Calculated properties

ZrW2O8 [P-3m1] by rVV10 → length of lattice vector a 5.989 angstrom, lattice constant c 5.692 angstrom, density 5.512 g/cc, average distance from each atom to its closest neighbor 1.816 angstrom, mean interlayer spacing ⟨d⟩ 5.692 angstrom [lab value: ZrW2O8 (cubic, ordered, P213): density = 5.0345 g/cm³ (0.3 K)]
ScGe₂ (scandium digermanide) [Cmcm], As on the Ge site (As_Ge) (next to 2 Ge and 6 Sc), 1 out of 36 by AM05 (remark: doubtful) → density of electronic states g(E) within roughly 0.4 eV on either side of the Fermi level 0.385 states/eV per atom
ScRhPtIn [I-4m2], (100) surface, 12.8 Å film by r2SCAN+D3(BJ)-ATM → density of electronic states g(E) within roughly 0.2 eV on either side of the Fermi level 0.413 states/eV per atom
TiTa₃Mo₄ [P4/mmm], neutral Ta vacancy (V_Ta) (site 2 of 3), 32-atom supercell by r2SCAN+SOC → density of electronic states g(E) within roughly 0.4 eV on either side of the Fermi level 0.938 states/eV per atom
Mg₂ZrTi, (110)-cut slab, ~8 Å thick by r2SCAN → WF 3.6 eV
M-yttrium tantalate by LDA → computed largest E_g near the Fermi energy 3.959 eV, computed E_LUMO − E_HOMO 3.959 eV [lab value: optical gap = 5.0 eV (single crystal, absorption edge from Tauc plots of polarized transmittance)]
Ni₃Se₄O₁₀Cl₂ [C2/m] by PBEsol+DMFT (remark: not the ground state) → largest paramagnetic-state d-shell local moment at long times 1.876 μ_B, highest instantaneous on-site magnetic moment of the d electrons 1.911 μ_B
Mn₃B₂ [P4/mbm] by HSE06 (remark: doubtful: it includes the strain energy of another functional's geometry) → ΔE_f 0.3 eV/atom
K₂CdSiTe₄, (100)-cut slab, thickness: approx. 13 Å, indexing: ordered cell by TASK → conduction band minimum below the vacuum level 3.3 eV
SrPb₂Te₂Se [C2/m] by HSE06 → mean bond length at the Te site for 6-fold coordination 3.261 angstrom, mean bond length at the Se site for 6-fold coordination 3.179 angstrom
SnAu2F8 [P-1], sheet, 1 layer by HSE06+D3(BJ) → computed lowest direct band-gap energy E_dir 3.414 eV, reciprocal of the direction-averaged inverse hole effective mass 5.641 m0
AuCu₅ [Cmmm] by rMS-RPBEl (remark: doubtful: it includes the strain energy of another functional's geometry) → ΔE_f 0.0 eV/atom
HfNb₅C₄ [C2/m] by PBEsol → ΔE_f -0.6 eV/atom
(110) TaCoCuAl surface [F4̄3m], 8.4 Å slab by WC (remark: doubtful: it includes the strain energy of another functional's geometry) → surface energy 2.5 J m⁻²
Co₂Cu₃AgAl₄ [Amm2] by EAM (force field) → K_0 107 GPa
(010) MnFe₃Co surface [Cm], 7.9 Å slab by HSE06 → density of electronic states g(E) within roughly 0.2 eV on either side of the Fermi level 0.335 states/eV per atom, near-E_F spin polarization -40.00 %, maximum local spin moment 3.870 μ_B